formula; symmetry; system; theory; calculated Eg (direct) [eV]; measured
LaTeI; P4/nmm; -; QSGW; 1.612; -
CsNaPbF₆; P312; -; CAM-B3LYP; 8.946; -
ordered Ba₀.₂₅Sr₀.₇₅S; P4/mmm; -; GW (G0W0@HSE06); 4.176; -
alpha-magnesium sesquicarbide; -; -; DFT-HSE06; 3.523; -
AlGa₃Se₄Te₂; Cm; -; evGW@r2SCAN; 2.359; -
CsAlO2; I-42d; on the lattice of RbAlO2; DFT (LDA); 5.402; -
SrAl₂S₄ (strontium thioaluminate); I422; lattice parameters set to BaAl₂S₄ values; SG4; 3.826; -
Ca₄Bi₆O₁₃; Amm2; at 5 GPa; DD-r2SCANH; 3.523; Ca4Bi6O13 (Amm2) at ambient pressure: band gap = 2.82 eV (powder, diffuse reflectance)
In₅GaP₆; P4̄m2; -; DFT-HSE06; 1.526; -
AgAsCO; P21/m; -; HSEsol; 2.333; -
ordered In₀.₅Al₀.₅Sb; P3m1; (112̄0) plane strained biaxially by +4.5%; HSE12s; 0.190; -
MgTiN2; R-3m; on the lattice of MgZrN2; B1WC; 2.348; -
RbLaSnBr6; P312; -; vdW-DF2; 3.044; -
LaThN₂I; P2₁/m; -; r2SCAN+SOC; 2.680; -
BaO₂ (barium peroxide); Cmcm; uniaxial [010] strain of -2.4%; DFT-PBEsol; 2.837; -
La₂Sc₃In₂N₇; R3m; -; RS-DDH+SOC; 1.584; -
GeO₂ (germanium oxide); Ibam; at 6 GPa; PBEsol+D3(BJ); 2.521; GeO2 (rutile, P42/mnm) at ambient pressure: band gap = 4.68 eV
chalcopyrite In₀.₅Ga₀.₅As; -; -; HISS+SOC; 0.984; In0.5Ga0.5As (alloy, F-43m): band gap = 0.72 eV (polycrystal, 300 K, direct, n = 5e16 to 2.5e18 cm-3, photoconductivity)
SrSnSb₂O₈; C2/m; -; DFT-HSE06; 3.465; -
Hg₂ZnSe₃; P3m1; -; DFT-HSE06; 0.372; -
As₂S₂Te; R3m; -; optB86b-vdW; 0.862; -
CuHg2AlSe4; I-42m; -; r2SCANh; 0.824; -
CuAlS₂ (copper aluminum sulfide); P3m1; -; DFT-HSE06; 2.796; CuAlS2 (chalcopyrite, I-42d): band gap = 3.5 eV (298 K)
ordered Mg₀.₇₅Zn₀.₂₅Se; R3̄m; -; mBEEF; 1.871; -